Task: estimate the HSE06 hybrid DFT result for ScTi4Ni4CuGe5 [Imm2].
Answer: theoretical band gap 0.44 eV

Task: estimate the r2SCAN meta-GGA result for Na4RuSi [P4/nmm].
Answer: theoretical band gap 0.00 eV

Q: What does HSE06+D3 give for SnSeS [R3m]?
A: The theoretical band gap is 1.26 eV.
When SnSeS (alloy, P-3m1) is measured, the band gap is 1.59 eV (nanostructure, diffuse reflectance).

Task: estimate the HSE06 hybrid DFT result for YAlTeO6 [P312].
Answer: theoretical band gap 5.66 eV

Q: What does DD-RSH-CAM with spin-orbit coupling give for Cs4NiPdSbP3 [Imm2]?
A: The theoretical band gap is 1.50 eV.

Task: estimate the HSE06 hybrid DFT result for TlHoTe2 [R-3m] (remark: 4f levels left out).
Answer: theoretical band gap 0.99 eV

Q: What does G0W0 with spin-orbit coupling give for Tl6Ti2O6S [Pmmn]?
A: The theoretical band gap is 2.43 eV.

Task: estimate the r2SCAN+rVV10 result for LiIn4P3TeS [Imm2].
Answer: theoretical band gap 0.67 eV

Task: estimate the r2SCAN+rVV10 result for Ge3TeSe2 [P-3m1].
Answer: theoretical band gap 0.00 eV

Q: What does HSE06 hybrid DFT give for diaspore (aluminum oxide hydroxide) [Pnma]?
A: The theoretical band gap is 7.63 eV.

Q: What does G0W0 with spin-orbit coupling give for SrSi(BO3)2 [R-3]?
A: The theoretical band gap is 9.02 eV.

Task: estimate the an optimally tuned hybrid with spin-orbit coupling result for Ba2SrWO6 [P2_1/c].
Answer: theoretical band gap 5.08 eV

Task: estimate the r2SCAN+rVV10 result for PdSiSe [P2_13].
Answer: theoretical band gap 0.39 eV

Q: What does HSE06 hybrid DFT give for CsKI2 [P4/mmm]?
A: The theoretical band gap is 4.78 eV.

Q: What does r2SCAN meta-GGA give for Mg5Ga6O14 [P-1]?
A: The theoretical band gap is 3.60 eV.

Task: estimate the r2SCANh result for KHI2 [R-3m].
Answer: theoretical band gap 4.95 eV

Q: What does r2SCAN meta-GGA give for LaScTe2 [R-3m]?
A: The theoretical band gap is 0.00 eV.

Q: What does HSE06 hybrid DFT give for TiWO4 [P2_1/m] (remark: without spin-orbit coupling)?
A: The theoretical band gap is 0.00 eV.

Q: What does HSE06 hybrid DFT give for Na4WO5 [P-1]?
A: The theoretical band gap is 5.05 eV.

Q: What does HSE06 hybrid DFT give for HgSn6 [Cmcm]?
A: The theoretical band gap is 0.34 eV.

Q: What does r2SCAN meta-GGA give for LiZn2InS4 [I-42m]?
A: The theoretical band gap is 2.62 eV.

Task: estimate the r2SCAN meta-GGA result for KNa3Ba4Mg4Ga4Se16 [C2].
Answer: theoretical band gap 2.77 eV

Q: What does HSE06 hybrid DFT give for Be3SiO5 [P2_1]?
A: The theoretical band gap is 8.29 eV.

Q: What does r2SCAN meta-GGA give for ScPt2Zn [I4/mmm]?
A: The theoretical band gap is 0.00 eV.